Task: estimate the r²SCAN result for triclinic Na2LiInBr2Cl4 in P1 (uniaxial strain ∥ [100]: -1.6%).
Answer: minimum optical phonon frequency ω_min at the Γ point (imaginary modes negative) 50.50 cm^-1, average high-frequency dielectric constant 2.737 and directionally averaged long-wavelength refractive index 1.654

Task: estimate the MACE-MPA-0 (machine-learned potential) result for tetragonal Co4Si in I4/m (uniaxial strain ∥ [001]: -1.5%) (remark: without LO-TO splitting).
Answer: highest optical phonon frequency at Γ 267 cm^-1

Task: estimate the TASK result for rhombohedral MgPb2ZnTe4 in R3m.
Answer: harmonic average of the effective mass of holes over crystal directions 0.667 m0

In experiments on Ru (hcp, P63/mmc), the density is 12.3 g/cm³ (300 K).
Task: estimate the r²SCAN result for rhombohedral Ru in R-3m.
Answer: unit-cell parameter a 2.701 angstrom, lattice parameter c 19.27 angstrom, mass density 12.41 g/cm3 and mean distance to the closest neighbouring atom 2.623 angstrom

Task: estimate the PBEsol result for rhombohedral SrNiSi2 in R3m.
Answer: electrical resistivity at 300 K 28.5 μΩ cm

In the lab, HfB2 (P6/mmm) shows a density of 11.19 g/cm³ and a = 3.141, c = 3.47 Å (ZrB2 type, hexagonal, X-ray diffraction).
Q: What does r²SCAN give for AlB2-type HfB2 in P6/mmm?
A: The mass density is 11.21 g/cm3, the mean distance to the closest neighbouring atom is 2.044 angstrom, the unit-cell parameter a is 3.137 angstrom, the lattice parameter c is 3.479 angstrom and the Hf–neighbour distance averaged over the 12 closest atoms is 2.511 angstrom.

Task: estimate the HSE06 result for LiAuH2 in R-3m (-3% uniaxial strain along [11-20]).
Answer: volume 10.6 Å^3/atom

Q: What does MACE-MPA-0+D3(BJ) (machine-learned potential) give for monoclinic NaSbO2 in C2/c (remark: doubtful: it relaxed to a cell whose proportions differ from the given one's by over 8%)?
A: The volume is 15.1 Å^3/atom.

Q: What does r²SCAN give for Rb2ThSnS4 in P2/m?
A: The electron effective mass m* is 0.86 m0.

Experimentally, AgGaO2 (α, delafossite, R-3m) has a band gap of 2.38 eV.
Task: estimate the HSE06 result for tetragonal AgGaO2 in I-42d.
Answer: computed electronic band gap 1.62 eV

When AgAlTe2 (I-42d) is measured, the band gap is 2.27 eV (300 K, room-temperature measurement quoted from Tell et al.).
Q: What does HSE12s give for rhombohedral AgAlTe2 in R-3m?
A: The computed electronic band gap is 0.00 eV.

Task: estimate the PET-OMat-S (machine-learned potential) result for tetragonal Ni2Cu2Al in I4/mmm ((001) in-plane biaxial strain of -2%) (remark: without LO-TO splitting).
Answer: highest optical phonon frequency at Γ 337 cm^-1